First-principles data

With r2SCAN+U, we obtain for Li$_{5}$Cr$_{7}$Mo$_{4}$O$_{19}$ (P1) a formation energy from the elements of -2.20 eV/atom. Calculations on CaCoGe$_{2}$ (Cmcm) with DFT-r2SCAN yield a formation energy from the elements of -0.41 eV/atom. With r2SCAN+rVV10, we obtain for Be$_{2}$(BO$_{3}$)Br (P3) a volume per atom of 13.8 Å^3/atom. With HSE06+D3, we obtain for ThCCl (C2/m) a magnetic moment per atom of 0.00 Bohr magnetons per atom. With DFT-HSE06, we obtain for Hf$_{2}$TiN$_{4}$ (R3m) a theoretical direct gap E$_{g}$^dir of 2.47 eV. Calculations on copper(II) aluminate spinel with DFT-r2SCAN yield a volume per atom of 9.4 Å^3/atom. Experimentally, it has a volume of 9.40 Å³/atom (diffraction). Calculations on RbKMo2F6 (I422) with r2SCAN+U yield a formation energy from the elements of -2.50 eV/atom. Calculations on K$_{6}$AsI$_{3}$ (R3) with DFT-PBE yield a formation energy from the elements of -0.98 eV/atom. With DFT-r2SCAN, we obtain for KCuH$_{2}$ (I-42d) a magnetic moment per atom of 0.00 Bohr magnetons per atom. Calculations on Na$_{2}$LiPb (P4/nmm) with DFT-r2SCAN yield a magnetic moment per atom of 0.00 Bohr magnetons per atom. With DFT-HSE06, we obtain for CaNiO$_{3}$ (Pnma) a theoretical band gap E$_{g}$ of 0.77 eV. With DFT-r2SCAN, we obtain for VTc (Fd-3m) a magnetic moment per atom of 0.00 Bohr magnetons per atom. Calculations on B2 muriate of potash with r2SCAN+rVV10 yield a magnetic moment per atom of 0.00 Bohr magnetons per atom. Calculations on TlAu$_{2}$(CN)$_{3}$ (R3m) with DFT-r2SCAN yield a density ρ of 5.98 g/cm^3 and a cohesive energy (E$_{coh}$) of 4.82 eV/atom. With r2SCAN0, we obtain for beta-cristobalite silicon(IV) oxide (Fd-3m) a volume per atom of 16.6 Å^3/atom. Measurements on it find a volume of 15.04 Å³/atom (diffraction). Calculations on layered perovskite NaLaTiO$_{4}$ with DFT-HSE06 yield a volume per atom of 13.2 Å^3/atom.